First-principles data

CuF3 (P6322) | DFT (PBE) | atomic volume 11.2 Å3/atom
RbCd2Zn2Sb3 (P63/mmc) | r2SCAN+rVV10 | atomic volume 29.7 Å3/atom
Ni5K (#191) | DFT (r2SCAN) | atomic volume 14.2 Å3/atom
Ru5ReZr2B (#107) | DFT (r2SCAN) | atomic volume 14.6 Å3/atom
AuLuTe2 (#156) | DFT (r2SCAN) | atomic volume 30.1 Å3/atom
NbNi2LiO6 (#146) | DFT (r2SCAN) | atomic volume 9.9 Å3/atom
Hg2CuTlTe4 (#121) | DFT (r2SCAN) | atomic volume 33.4 Å3/atom
BaY2S4 (Cmcm) | DFT (r2SCAN) | atomic volume 26.0 Å3/atom
Nb2Ti4C3I6 (#12) | r2SCAN+D4 | atomic volume 20.6 Å3/atom
AuYSe2 (#12) | r2SCAN+rVV10 | atomic volume 28.1 Å3/atom
PbCsI3 (#11) | r2SCAN+rVV10 | atomic volume 47.5 Å3/atom [expt.: PbCsI3 (Pnma): volume = 44.51 Å³/atom (295 K, diffraction)]
YCo2B2 (Fddd) | DFT (PBE) | atomic volume 12.1 Å3/atom [expt.: YCo2B2 (I4/mmm): volume = 11.84 Å³/atom (diffraction)]